Q: What does r2SCAN+D3(BJ) give for C2I4O2Pt2 in C2/c (at 2 GPa)?
A: The atomic volume is 25.2 Å³/atom.

Q: What does rSCAN give for cubic LiCa in Pm$\bar{3}$m, cubic?
A: The atomic volume is 32.3 Å³/atom.

Task: estimate the GGA-PBEsol result for Ti2FeCo2 in Immm (+1% uniaxial strain along [001]).
Answer: atomic volume 12.8 Å³/atom

Q: What does PET-OMat-S (machine-learned potential) give for trigonal Co$_2$Ag$_2$In$_3$Sb$_3$ in P3m1, trigonal (-2.4% axial strain in the [1$\bar{1}$00] direction)?
A: The atomic volume is 21.9 Å³/atom.

Task: estimate the GGA-PBEsol result for rhombohedral Ga$_5$N$_3$As$_2$ in R3m, rhombohedral.
Answer: atomic volume 15.4 Å³/atom

Task: estimate the LDA result for trigonal Sc$_3$Sb$_2$Te in P$\bar{3}$m1, trigonal.
Answer: atomic volume 23.8 Å³/atom

Q: What does LDA give for RuCu2 in Cmcm?
A: The atomic volume is 11.9 Å³/atom.

Q: What does GGA-PBEsol give for Ru3Ni5 in Cmmm?
A: The atomic volume is 11.5 Å³/atom.

Task: estimate the HSEsol result for tetragonal AuAgIr$_4$Y$_6$ in I4/mmm, tetragonal.
Answer: atomic volume 20.4 Å³/atom

Q: What does rVV10 give for monoclinic C$_5$FeO$_5$ in C2/c, monoclinic ((001) biaxial strain, ε = +1%)?
A: The atomic volume is 15.3 Å³/atom.
Measurements on unstrained C5FeO5 (C2/c) find a volume of 16.01 Å³/atom (diffraction).

Task: estimate the GGA-PBEsol result for tetragonal Mo$_3$Nb$_2$Ta in I4/mmm, tetragonal.
Answer: atomic volume 16.3 Å³/atom

Task: estimate the PET-OMat-S (machine-learned potential) result for Au2Sn3 in P63/mmc.
Answer: atomic volume 25.1 Å³/atom

Q: What does r2SCAN+SOC give for tetragonal Al$_4$Pd$_5$Hf in P4/mmm, tetragonal?
A: The atomic volume is 14.9 Å³/atom.

Q: What does optPBE-vdW give for S in I4/mmm?
A: The atomic volume is 23.6 Å³/atom.
Experiment gives S (Fddd) a volume of 25.78 Å³/atom (diffraction).

Q: What does HSEsol give for Hf3SnO2 in C2/m?
A: The atomic volume is 15.4 Å³/atom.

Task: estimate the r²SCAN result for Ba2AgAu4Sb3 in P-4m2 (+1.5% uniaxial strain along [110]).
Answer: atomic volume 26.1 Å³/atom

Task: estimate the PET-MAD-S 1.6 (machine-learned potential) result for BaMgNi5P2 in P4/mmm (+0.5% uniaxial strain along [110]).
Answer: atomic volume 15.6 Å³/atom

Q: What does rVV10 give for triclinic C$_5$H$_8$BrIN$_2$OTe in P$\bar{1}$, triclinic?
A: The atomic volume is 13.8 Å³/atom.

Q: What does PET-OMAD-S (machine-learned potential) give for trigonal In$_8$N$_3$As$_4$Bi in P3m1, trigonal?
A: The atomic volume is 23.9 Å³/atom.

Task: estimate the r2SCAN+rVV10 result for cubic SnCoMnTi in F$\bar{4}$3m, cubic.
Answer: atomic volume 13.5 Å³/atom

Q: What does rSCAN give for WC in F-43m?
A: The atomic volume is 12.8 Å³/atom.
Experiment gives WC (P-6m2) a volume of 10.32 Å³/atom (diffraction).

Q: What does GGA-PBEsol give for CaCdOS in P63mc?
A: The atomic volume is 19.2 Å³/atom.

Task: estimate the HSE06 result for monoclinic Na$_6$H$_4$ClF in C2/m, monoclinic.
Answer: atomic volume 15.4 Å³/atom

Q: What does SevenNet-0 (machine-learned potential) give for tetragonal Au$_4$Ti in I4/m, tetragonal?
A: The atomic volume is 17.5 Å³/atom.